First-principles data

PET-OMAD-S (machine-learned potential) gives TaV4 (space group C2/m) a bulk modulus B_0 of 167 GPa.

r2SCAN+rVV10 predicts that CsNiCl₃ (cesium nickel chloride) (space group P6₃/mmc) has a bulk modulus B_0 of 23 GPa. As measured, CsNiCl3 (P63/mmc) has a bulk modulus of 22 GPa (295 K, from ultrasonic elastic constants).

GGA-PBE predicts that In₂La₆CO (space group P4/mmm) has a bulk modulus B_0 of 60 GPa.

Stillinger-Weber (force field) predicts that ordered Hg₀.₆Zn₀.₄Te (space group Imm2) has a bulk modulus B_0 of 47 GPa.

GGA-PBEsol predicts that Sc2O3 (space group R-3c) has a bulk modulus B_0 of 187 GPa. In experiments on Sc2O3 (Ia-3), the bulk modulus is 188 GPa (isothermal).

PET-OMat-S (machine-learned potential) predicts that intermetallic MnFeRh₂ (space group Fm3̄m) has a bulk modulus B_0 of 199 GPa.

PET-OMAD-S (machine-learned potential) gives In2GaAl2AsSb4 (space group C2) a bulk modulus B_0 of 49 GPa.

PET-OMat-S (machine-learned potential) predicts that Ti₃HfSi₂Ge₂ (space group Pm) has a bulk modulus B_0 of 136 GPa.

SevenNet-0+D3(BJ) (machine-learned potential) gives YScGeSiO7 (space group P1) a bulk modulus B_0 of 127 GPa.

SevenNet-0 (machine-learned potential) predicts that Hg₃ZnS₂Te₂ (space group P3m1) has a bulk modulus B_0 of 40 GPa.

MACE-MPA-0 (machine-learned potential) predicts that Al2GaB3N3P3 (space group P31m) has a bulk modulus B_0 of 118 GPa.

SevenNet-0 (machine-learned potential) gives SnSiO4 (space group P21) a bulk modulus B_0 of 29 GPa.